crystal, space group, system, theory, remark, result, measured
(0001) As2 S2 Se1 surface, R-3m, -, r2SCAN+rVV10, -, surface energy γ 0.16 J/m², -
TiV3Ga2C2, P3m1, (0001) surface, DFT (r2SCAN), -, surface energy γ 2.48 J/m², -
GdAgTe2, P-421m, temperature: 300, hybrid DFT (HSE06), without scattering by spins, "κ_L along the highest-κ_L direction (BTE, HSE06, 300 K) 1.02 W/m·K; HSE06-BTE average κ_lat at 300 K with no isotope scattering 1.02 W/m·K; lattice contribution to the a-axis thermal conductivity at 300 K (HSE06 + BTE) 1.02 W/m·K; b-axis lattice thermal conductivity at 300 K (HSE06, phonon BTE) 1.02 W/m·K; component of the lattice thermal conductivity tensor along c at 300 K (DFT-HSE06, BTE) 1.01 W/m·K", -
F6 K4 Zn1, R-3c, -, perturbation theory (r2SCAN), -, electronic dielectric constant supplied to AMSET 2.0, -
Ni1 Y2 Zn1, P2_1/m, -, r2SCAN+rVV10, -, ΔH_f -0.34 eV/atom, -
Mg2CdZnO4, I-42m, -, HISS, -, theoretical bandgap energy E_g from HISS 3.87 eV; theoretical HISS minimum direct gap minus fundamental gap 0.00 eV, -
(010) Mg1 S2 Zn1 surface, Pna2_1, -, DFT (r2SCAN), -, surface energy γ 0.56 J/m², -
S3 Sb4 Se3, P2_1/m, -, "PBEsol, with the gap widened to HSE06's", -, ε_∞ (scissor-corrected to the HSE06 gap) 12.2; static dielectric constant with the band gap corrected to the HSE06 value 64.9, -
Ce1 Ni1 O6 Te1, P4_2nm, -, r2SCAN+U, -, "theoretical smallest direct band-gap energy E_g,dir 2.09 eV", -
wurtzite-derived Zn2PN3, -, -, HSEsol, -, theoretical band gap 4.28 eV, "band gap 3.7 eV (powder, diffuse reflectance)"
(001) Al1 Fe4 Ni15 surface, P4/mmm, -, DFT (r2SCAN), -, surface energy γ 2.42 J/m², -
zinc-blende beryllium polonide, -, -, r2SCAN+rVV10, -, shear modulus μ 35 GPa; Young's modulus of elasticity 86 GPa, -
B2 C6 Ca1, Fmm2, -, r2SCAN+rVV10, -, "lattice thermal conductivity along the most conductive direction at 300 K (BTE, r2SCAN) 79.88 W/m·K; relative increase in κ_ph at T = 300 K with all elements monoisotopic (r²SCAN including dispersion forces) 12.49 %", -
Nb1 Pd1 Ti2, Fm-3m, -, DFT (r2SCAN), -, ρ 7.66 g/cm3; decomposition energy (negative if stable) 92 meV atom⁻¹; E_coh 5.22 eV/atom; DOS at E_F 1.06 per eV per atom, -
Tb6ScS8, Fm-3m, -, DFT (r2SCAN), -, r2SCAN plasma frequency 4.45 eV; electrical resistivity of a square nanowire 8 nm wide at 300 K (r2SCAN) 39.3 μΩ·cm; phonon contribution to the electrical resistivity at 77 K (Ziman formula) 5.02 μΩ·cm; Drude momentum relaxation time at T = 300 K calculated with r²SCAN 8.4 fs; r2SCAN phonon-limited TCR at 300 K 0.361 % per K; ρ_max/ρ_min over crystal directions in r2SCAN 1.00, -
C2 Si1 Ta4, Cmcm, -, "phonons alone in r2SCAN, at 300 K", -, r2SCAN electron mean free path at 300 K 4.4 nm, -
orthorhombic perovskite calcium hafnium oxide, -, -, "r2SCAN with independent particles and HSE06's gap, where absorption reaches 1 per μm", -, optical absorption edge taken at α = 1 μm⁻¹ 6.28 eV, -
Cu2BeSiTe4, I-4, -, "an independent-particle absorption spectrum (r2SCAN, shifted to HSE06's gap)", -, theoretical offset of the absorption edge above E_g 0.54 eV; birefringence at a wavelength of 589 nm 0.041; refractive index at a wavelength of 589 nm 3.67, -
(100) La2 Ni1 Sb1 surface, Pnma, -, DFT (r2SCAN), -, surface energy γ 0.87 J/m², -
Al5 Ru6 Ta1, Cmmm, -, DFT (r2SCAN), -, ρ 9.34 g/cm3; decomposition energy (negative if stable) -8 meV atom⁻¹; E_coh 6.06 eV/atom; DOS at E_F 0.67 per eV per atom, -
Ti5CoSb2, I4/mcm, -, DFT (r2SCAN), -, net magnetization 0.34 Bohr magnetons per atom, -
Ni3 Si5 Tb2, Ibam, -, DFT (r2SCAN), -, ρ 7.07 g/cm3; decomposition energy (negative if stable) -17 meV atom⁻¹; DOS at E_F 0.24 per eV per atom, -
(001) Al6 Fe5 surface, I4/mmm, -, DFT (r2SCAN), -, surface energy γ 1.47 J/m², -
Mg6 N8 Se1 W1, Pm, -, DFT (r2SCAN), -, 58.4 nm reflectivity calculated with time-dependent DFT 6.36 %; 30.4 nm reflectivity calculated with time-dependent DFT 0.25 %; TD-DFT optical penetration depth δ_p at λ = 58.4 nm 14.6 nm; TD-DFT optical penetration depth δ_p at λ = 30.4 nm 45.9 nm, -
(10-10) AlTi3N2 MAX phase surface, -, -, DFT (r2SCAN), -, surface energy γ 1.79 J/m², -
Hf1 N3 Ti2, Immm, -, DFT (r2SCAN), -, compression modulus 280 GPa, -
Hg3 Mg1 S4, P-43m, -, "r2SCAN+rVV10, without spin-orbit coupling, over all directions", -, average electron effective mass 0.12 m_0, -
hexagonal antiperovskite NaBa3N, -, -, DFT (r2SCAN), the magnetic order is undecided, maximum local moment m_max 0.05 μ_B; magnetic polarization J 0.02 T; magnitude of the spin polarization at the Fermi level 15 %, -
Ba3 Ni1 O4, R-3c, -, DFT (r2SCAN), without LO-TO splitting, highest Γ-point phonon frequency 607 cm-1, -
Ba3 Mo2 O7, I4/mmm, -, DFT (r2SCAN), -, cell volume per atom 14.8 Å3/atom, -
Eu2 I1 Sb1, R-3m, -, DFT (r2SCAN), -, compression modulus 24 GPa, -
Ga1 Ge2 Na6, C2/m, -, r2SCAN+rVV10, -, cell volume per atom 27.1 Å3/atom, -